Calculated properties

Ga4TiO8 [C2/m] / HSE06 / computed smallest direct gap 4.27 eV
Mg3GaN3 [P2/m] / HSEsol / E_form -0.78 eV atom⁻¹
NaAl(CN2)2 [Pnma] / r2SCAN+rVV10 / K0 53 GPa
PtSiS [R3m] / DD-r2SCANH with spin-orbit coupling / computed band gap Eg 1.10 eV
ordered Sr0.75Ca0.25B2O4 [P2] / r2SCAN / ρ_calc 3.20 g cm⁻³ / decomposition energy (negative if stable) 10 meV/atom / atomization energy per atom 6.54 eV atom⁻¹
InSb2S4Cl [C2/m] / HSE06 / computed band gap Eg 2.20 eV; vs experiment: band gap 1.8 eV (UV-vis diffuse reflectance)
rubidium barium oxide RbBa3O2 [P2_1/m], (0 0 1) surface / r2SCAN / E_vac − EF 2.09 eV
Si17C18 [Cm] / r2SCAN / net spin moment 0.00 Bohr magnetons per atom
SrGe8 [P-3m1], (01-12) surface / r2SCAN / specific surface energy 0.81 J m-2
molybdenum oxide Mo2O3 [R-3c] / r2SCAN+U / cell volume per atom 12.0 Å³/atom
KNaSrHgSbAs [Pmc21] / HSE06 with spin-orbit coupling / HSE06+SOC band gap 0.53 eV / HSE06 spin splitting at the valence band maximum 16 meV / linear-in-k spin-splitting parameter of the valence band edge from HSE06 1.01 eV Å / proportion of Rashba-type spin texture at the VB edge calculated with HSE06 79 % / uniaxial share of the spin texture around the valence band maximum, calculated with HSE06 91 % / overall proportion of VBM spin polarization along one axis from HSE06 87 %
samarium nickel phosphide SmNi2P2 [I4/mmm], (0 0 1) surface, NM calculation / r2SCAN / E_vac − EF 2.45 eV
half-Heusler MnIrSb (1 1 0) surface / r2SCAN / E_vac − EF 4.49 eV
ordered Ge0.75Si0.25O2 [Cmmm] / HSE06 / cell volume per atom 8.9 Å³/atom
WSBr [F-43m] / r2SCAN+rVV10 / ρ_calc 7.99 g cm⁻³ / decomposition energy (negative if stable) 22 meV/atom / atomization energy per atom 5.03 eV atom⁻¹
In4SeS4 [C2/m] / r2SCAN+rVV10 / cell volume per atom 23.0 Å³/atom
YBi5Ti3MoO18 [P1] / r2SCAN / ion-clamped dielectric constant (r²SCAN) 6.02
gallium vanadium oxide GaVO4 [Pa-3] / r2SCAN / K0 17 GPa
Zn3SbI3 [Pmn2_1] / r2SCAN / E_form -0.38 eV atom⁻¹
MgNb5Sb2 [P-4m2] / r2SCAN+rVV10 / ρ_calc 8.19 g cm⁻³ / decomposition energy (negative if stable) 194 meV/atom / atomization energy per atom 5.34 eV atom⁻¹ / density of states at the Fermi energy 0.66 per eV per atom
intermetallic ScIn6Sn [P4/mmm] / r2SCAN / E_form -0.14 eV atom⁻¹
barium platinum telluride Ba2PtTe [Fm-3m] / HSE06 / computed band gap Eg 1.49 eV
YHS [P6_3/mmc] / r2SCANh / computed smallest direct gap 3.06 eV / ρ_calc 4.46 g cm⁻³ / decomposition energy (negative if stable) 10 meV/atom
BeFeSiO4 [R-3] / r2SCAN+U / r2SCAN+U full-QHA orientation-averaged linear expansion coefficient αL(300 K) 3.0 10⁻⁶/K / percentage of the positive CTE contribution offset by negative-Grüneisen modes at 300 K (r2SCAN+U) 25 % / thermoelastic relaxation strength at 300 K (r2SCAN+U) 1.13 parts per thousand
gallium chromium selenide GaCrSe2 [R-3m] / r2SCAN / K0 51 GPa
Zr3TaN4 [Pm-3m] / r2SCAN / cell volume per atom 11.7 Å³/atom
GaS [R-3m], (0001) surface / r2SCAN+rVV10 / ionization potential 6.13 eV; vs experiment: GaS (P63/mmc): ionisation energy 6.5 eV
strontium hafnium nitride Sr4HfN4 [P-1] / r2SCAN / electron effective mass for density of states calculations 0.39 m_0 / density of states effective mass of holes mdh 2.77 m_0 / smallest splitting between the lowest and next conduction bands near the conduction band minimum 0.78 eV / effective electron mass mn* in the direction of lowest mass 0.32 m_0 / effective electron mass mn* in the direction of largest mass 0.48 m_0 / energy of the lowest opposite-spin conduction state above the conduction band minimum 0.00 eV
silver copper oxide AgCuO3 [Cc] / r2SCAN / cell volume per atom 11.1 Å³/atom
Hf2Ta2C2AsP [P-6m2] / PBEsol / E_form -0.97 eV atom⁻¹
cubic perovskite BaZrO3 / G₀W₀@r2SCAN, with spin-orbit coupling where it matters, averaged at 300 K, over all directions / average hole effective mass (G0W0) 1.96 m_0
CaY3Te3I2 [P3m1] / r2SCAN+rVV10 / ρ_calc 5.37 g cm⁻³ / decomposition energy (negative if stable) 34 meV/atom / atomization energy per atom 4.49 eV atom⁻¹ / density of states at the Fermi energy 0.33 per eV per atom